Formula & Space group & Case & Theory & Result & measured \\
\hline
iron arsenic sulfide & P2$_{1}$/c & biaxial ε$_{∥}$ = -2%, (100) plane & DFT (PBEsol) & electron band mass 2.34 mₑ & - \\
PbSnSTe & Pmm2 & - & SevenNet-l3i5 (machine-learned potential) & average volume per atom 32 Å³ per atom & - \\
CrBa$_{2}$SbO$_{6}$ & Fm-3m & - & DFT (r2SCAN) & max. atomic spin moment m$_{s}$ 2.830 μB & - \\
rock-salt lead telluride & - & biaxial ε$_{∥}$ = -2%, (001) plane & DFT (PBEsol) & average volume per atom 32 Å³ per atom & unstrained PbTe (Fm-3m): volume 33.60 Å³/atom (diffraction) \\
potassium lithium tantalum oxide KLiTa$_{2}$O$_{6}$ & R3 & - & hybrid DFT (HSE06) & computed minimum direct band gap 6.167 eV & - \\
lead sulfate & Pmn2$_{1}$ & - & SevenNet-0 (machine-learned potential) & compression modulus 38 GPa & PbSO4 (Pnma): bulk modulus 59 GPa (synchrotron X-ray diffraction in a diamond anvil cell) \\
indium gallium arsenide InGa$_{2}$As$_{3}$ & C222$_{1}$ & - & DFT (PBEsol) & E$_{form}$ -0.3 eV atom⁻¹ & - \\
In2B2AsSb3 & Imm2 & at 0.5 GPa & DFT (PBEsol) & DOS near E$_{F}$ (about ±0.2 eV) 0.414 states/eV per atom & - \\